{"formula": "tetragonal AlSc2N3", "sg": "I4/mmm", "case": "+3% [110] uniaxial strain, lateral dimensions fixed", "xc": "PBE", "remark": "without LO-TO splitting", "highest-frequency Γ mode without LO–TO splitting [cm^-1]": 693}
{"formula": "Hf2Nb3N5", "sg": "R-3m", "xc": "PET-MAD-S 1.6 (machine-learned potential)", "remark": "without LO-TO splitting", "highest-frequency Γ mode without LO–TO splitting [cm^-1]": 555}
{"formula": "monoclinic SnTi2Ba3O9", "sg": "Cm", "xc": "MACE-MPA-0 (machine-learned potential)", "remark": "without LO-TO splitting", "highest-frequency Γ mode without LO–TO splitting [cm^-1]": 722}
{"formula": "CaTlBi", "sg": "F-43m", "xc": "PET-MAD-S 1.6 (machine-learned potential)", "remark": "without LO-TO splitting", "highest-frequency Γ mode without LO–TO splitting [cm^-1]": 104}
{"formula": "L12 Ni3Pt", "sg": "Pm-3m", "case": "at a pressure of 8 GPa", "xc": "LDA", "remark": "without LO-TO splitting", "highest-frequency Γ mode without LO–TO splitting [cm^-1]": 293}
{"formula": "tetragonal TiZrCa2O6", "sg": "P4/mmm", "xc": "PBEsol", "remark": "without LO-TO splitting", "highest-frequency Γ mode without LO–TO splitting [cm^-1]": 858}
{"formula": "TiSi", "sg": "Cmmm", "case": "-0.8% uniaxial strain along [001]", "xc": "PET-MAD-S 1.6 (machine-learned potential)", "remark": "without LO-TO splitting", "highest-frequency Γ mode without LO–TO splitting [cm^-1]": 370}
{"formula": "TaFeSe4", "case": "atomically thin sheet", "xc": "PET-MAD-S 1.6 (machine-learned potential)", "remark": "without LO-TO splitting", "highest-frequency Γ mode without LO–TO splitting [cm^-1]": 310}
{"formula": "trigonal PtS2", "sg": "P-3m1", "case": "uniaxial strain ∥ [1-100]: +0.8%", "xc": "GFN1-xTB (tight binding)", "remark": "without LO-TO splitting", "highest-frequency Γ mode without LO–TO splitting [cm^-1]": 447, "observed": "PtS2 (P-3m1): highest zone-centre phonon = 343 cm⁻¹ (film, Raman)"}
{"formula": "1T-SnSe2", "sg": "P-3m1", "case": "uniaxial strain ∥ [1-100]: -3%", "xc": "PBE+D3(BJ)", "remark": "without LO-TO splitting", "highest-frequency Γ mode without LO–TO splitting [cm^-1]": 247}
{"formula": "monoclinic Ni3Pt2Co", "sg": "Cm", "xc": "MACE-MPA-0 (machine-learned potential)", "remark": "without LO-TO splitting", "highest-frequency Γ mode without LO–TO splitting [cm^-1]": 254}
{"formula": "Pb6Sn2Se3Te5", "sg": "Amm2", "xc": "PET-OMat-S (machine-learned potential)", "remark": "without LO-TO splitting", "highest-frequency Γ mode without LO–TO splitting [cm^-1]": 125}
{"formula": "tetragonal TeO2Se", "sg": "P4/mmm", "xc": "PET-OMat-S (machine-learned potential)", "remark": "without LO-TO splitting", "highest-frequency Γ mode without LO–TO splitting [cm^-1]": 511}
{"formula": "trigonal ZrHfO2", "sg": "P321", "xc": "CHGNet 0.3.0 (machine-learned potential)", "remark": "without LO-TO splitting", "highest-frequency Γ mode without LO–TO splitting [cm^-1]": 374}
{"formula": "elpasolite AlNaK2F6", "case": "ε_biax = +1.5% in the (111) plane, all other strains zero", "xc": "PBE", "remark": "without LO-TO splitting", "highest-frequency Γ mode without LO–TO splitting [cm^-1]": 537, "observed": "unstrained AlNaK2F6 (Fm-3m): highest zone-centre phonon = 590 cm⁻¹ (infrared band)"}
{"formula": "monoclinic Ba2Sb2O5", "sg": "P2_1/c", "xc": "SevenNet-l3i5 (machine-learned potential)", "remark": "without LO-TO splitting", "highest-frequency Γ mode without LO–TO splitting [cm^-1]": 655}
{"formula": "rutile SnO2", "sg": "P4_2/mnm", "case": "ε_biax = +1.5% in the (110) plane, all other strains zero", "xc": "rigid-ion Morse (force field)", "remark": "without LO-TO splitting", "highest-frequency Γ mode without LO–TO splitting [cm^-1]": 823, "observed": "unstrained SnO2 (rutile, P42/mnm): highest zone-centre phonon = 776 cm⁻¹ (single crystal, B2g, Raman)"}
{"formula": "tetragonal TiZrPb2O6", "sg": "P4mm", "case": "uniaxial strain ∥ [001]: -2%", "xc": "PBE", "remark": "without LO-TO splitting", "highest-frequency Γ mode without LO–TO splitting [cm^-1]": 736}
{"formula": "cubic SnSc3N", "sg": "Pm-3m", "xc": "PBE", "remark": "without LO-TO splitting", "highest-frequency Γ mode without LO–TO splitting [cm^-1]": 465}
{"formula": "GeSi3", "sg": "Pmn21", "xc": "MACE-MPA-0 (machine-learned potential)", "remark": "without LO-TO splitting", "highest-frequency Γ mode without LO–TO splitting [cm^-1]": 404, "observed": "Si0.75Ge0.25 (diamond-type random alloy, Fd-3m): highest zone-centre phonon = 502 cm⁻¹ (film, 300 K, Raman scattering)"}
{"formula": "Pb2HfZrO6", "sg": "Fm-3m", "xc": "r2SCAN", "remark": "without LO-TO splitting", "highest-frequency Γ mode without LO–TO splitting [cm^-1]": 849}
{"formula": "MoS2", "case": "sheet, +1.6% biaxial strain in its plane", "xc": "AM05", "remark": "without LO-TO splitting", "highest-frequency Γ mode without LO–TO splitting [cm^-1]": 472}
{"formula": "tetragonal ScNaTe2", "sg": "I4/mcm", "xc": "MACE-MPA-0 (machine-learned potential)", "remark": "without LO-TO splitting", "highest-frequency Γ mode without LO–TO splitting [cm^-1]": 269}
{"formula": "ferroelectric TaLiO3", "sg": "R3c", "case": "uniaxial strain ∥ [11-20]: +0.75%", "xc": "PET-MAD-S 1.6+D3(BJ) (machine-learned potential)", "remark": "without LO-TO splitting", "highest-frequency Γ mode without LO–TO splitting [cm^-1]": 911}
{"formula": "tetragonal SiS2", "sg": "I-42d", "case": "+0.8% biaxial strain in the (001) plane", "xc": "revPBE+D3(BJ)", "remark": "doubtful: it relaxed to a cell whose proportions differ from the given one's by over 8%; without LO-TO splitting", "highest-frequency Γ mode without LO–TO splitting [cm^-1]": 554, "observed": "unstrained SiS2 (bulk chain structure of edge-sharing tetrahedra, Ibam): highest zone-centre phonon = 630 cm⁻¹ (Raman)"}
{"formula": "tetragonal Na3BrI2", "sg": "P4/mmm", "xc": "LDA", "remark": "doubtful; without LO-TO splitting", "highest-frequency Γ mode without LO–TO splitting [cm^-1]": 214}
{"formula": "tetragonal Al2MnReGe2", "sg": "P-4m2", "xc": "PET-OMat-S (machine-learned potential)", "remark": "without LO-TO splitting", "highest-frequency Γ mode without LO–TO splitting [cm^-1]": 355}
{"formula": "trigonal Al2GaB3Sb6", "sg": "P3m1", "xc": "MACE-MPA-0 (machine-learned potential)", "remark": "without LO-TO splitting", "highest-frequency Γ mode without LO–TO splitting [cm^-1]": 472}
{"formula": "tetragonal Hg5STe4", "sg": "I4/mmm", "xc": "AM05", "remark": "without LO-TO splitting", "highest-frequency Γ mode without LO–TO splitting [cm^-1]": 228}
{"formula": "trigonal CuCo2Hf", "sg": "P3m1", "xc": "MACE-MPA-0 (machine-learned potential)", "remark": "without LO-TO splitting", "highest-frequency Γ mode without LO–TO splitting [cm^-1]": 225}
{"formula": "InGaAl2S6", "sg": "Cm", "xc": "MACE-MPA-0 (machine-learned potential)", "remark": "without LO-TO splitting", "highest-frequency Γ mode without LO–TO splitting [cm^-1]": 443}
{"formula": "cubic AuPt3", "sg": "Pm-3m", "case": "fixed Ni3Au cell", "xc": "MACE-MPA-0 (machine-learned potential)", "remark": "without LO-TO splitting", "highest-frequency Γ mode without LO–TO splitting [cm^-1]": 294}